According to GGA-PBEsol, CsNaCuP (P21/m) (remark: doubtful) has a mean electronic relative permittivity of 8.293 and a long-wavelength refractive index (mean over directions) of 2.880.
According to r2SCAN+D3(BJ)-ATM, the (11$\bar{2}$0) CsNaCd$_2$Sb$_2$ surface (No. 164) (4.8-Å-thick slab) has a surface energy of 0.41 J/m².
According to r2SCAN+SOC, the (100) surface of HfNb4N5 (I4/m) (10.5 Å film) has a density of states within about 0.2 eV of the Fermi level of 0.356 states/eV per atom.
At the HSE level, a (010) slab of TaRu (≈10 Å thick, Ru → Cu substitution at the outermost Ru sites) shows a computed band gap of 0.00 eV.
According to HSE, the (110) surface of Pt3Au (Pmmm) (9.1 Å film) (remark: doubtful: it includes the strain energy of another functional's geometry) has a surface energy of 1.42 J/m².
According to GGA-PBEsol, a Cu$_{Zn}$ center (next to 4 Se) in ordered ZnS$_{0.25}$Se$_{0.75}$ (No. 115) (1 out of 16) (remark: doubtful) has a net spin moment of the cell of 0.274 μB and a largest spin moment on one atom of 0.081 μB.
According to r²SCAN, a Ta$_{W}$ center (site 2 of 2) in W$_2$Mo$_7$Pt$_3$ (No. 6) (1 out of 4) has a substitution energy of -0.55 eV.
According to GGA-PBEsol, a V$_{Pd}^{0}$ center in PdPtGe (No. 157) (27-atom supercell, referenced to the pure elements) has a formation energy of 1.03 eV.
According to GGA-PBEsol, a V$_{Pd}^{0}$ center in Y$_2$IrPdC (No. 123) (supercell size: 40 atoms) has a density of states within about 0.4 eV of the Fermi level of 0.430 states/eV per atom.
At the GGA-PBEsol level, a V$_{As}^{0}$ center (site 4 of 5) in In$_7$GaAs$_7$Sb (No. 8) (32-atom supercell, referenced to the pure elements) shows a formation energy of 2.35 eV.
According to r²SCAN, a Ta$_{Pt}^{0}$ center (site 4 of 4) in Ta$_2$Pt$_9$In (No. 123) (supercell size: 24 atoms) has a density of states within about 0.4 eV of the Fermi level of 0.467 states/eV per atom.
At the HSE level, a Hg$_{In}$ center (site 1 of 3) in Cu$_4$In$_3$AlSe$_8$ (No. 1) (1 out of 6) shows a computed widest gap near the Fermi level of 1.005 eV and a computed gap between filled and empty levels of 0.000 eV. In the lab, CuIn0.75Al0.25Se2 (alloy, I-42d) shows a band gap of 1.25 eV (film, long-wavelength edge of solar-cell quantum efficiency).